Calculated properties

HSE06@PBE run on ordered Mg0.5Zn0.5O (Pmc21, orthorhombic), (010) slab, thickness t = 5.6 Å finished: calculated Eg (direct) = 3.804 eV [observed: Mg0.5Zn0.5O (alloy, P63mc): band gap 4.5 eV (film)]
PBE run on CaF2-type PtAl2, (110) slab, thickness t = 12.6 Å (remark: doubtful) finished: density of states N(E) averaged over approximately EF ± 0.2 eV = 0.392 states/eV per atom
PBE+D3(BJ) run on InGa3GeO8 (P1) finished: calculated largest energy gap near the Fermi level = 2.001 eV, calculated E_gap (HOMO-LUMO) = 2.001 eV
r2SCAN run on simple cubic Ge, (001) slab, thickness t = 8.1 Å finished: E_surf = 0.50 J m-2 [observed: Ge (Fd-3m): surface energy 1.06 J/m² ({111} implied)]
optB88-vdW run on HfSeTe (P3m1), sheet, 4 layers (remark: doubtful) finished: workfunction = 4.92 eV
PBE run on Y2AlSi2 (C2/m, monoclinic), As on the Si site, 1/14 substitution finished: density of states N(E) averaged over approximately EF ± 0.4 eV = 0.402 states/eV per atom
LDA run on LiAg3 (I4/mmm, tetragonal), (100) slab, thickness t = 4.0 Å (remark: doubtful: it includes the strain energy of another functional's geometry) finished: E_surf = 1.15 J m-2
PBE+D4 run on ordered KCd0.5Zn0.5Bi (P-6m2, hexagonal), (11-20) slab, thickness t = 9.6 Å finished: ionisation energy = 3.81 eV
rev-vdW-DF2 run on GeSb2SeTe3 (R3m), neutral Li interstitial, 28-atom cell, from the pure elements finished: defect formation energy = -0.74 eV
PBEsol run on ordered Cd0.8Hg0.2Te (R3m, rhombohedral), (11-20) slab, thickness t = 6.9 Å finished: calculated energy band gap = 1.30 eV [observed: bulk Cd0.8Hg0.2Te (alloy, F-43m): band gap 1.05 eV (300 K, optical transmission)]
PW91 run on In2Cu (Fm-3m, cubic), neutral vacant In site, 24-atom supercell, Cu-rich conditions (remark: doubtful) finished: defect formation energy = 1.34 eV
LDA run on WTiTe4 (P-6m2, hexagonal), Bi on the Te site (next to 3 Ti), x_Bi = 25% (remark: doubtful: the average over energy may be far from the value at the Fermi level itself, and can even change the other way) finished: density of states N(E) averaged over approximately EF ± 0.4 eV = 0.420 states/eV per atom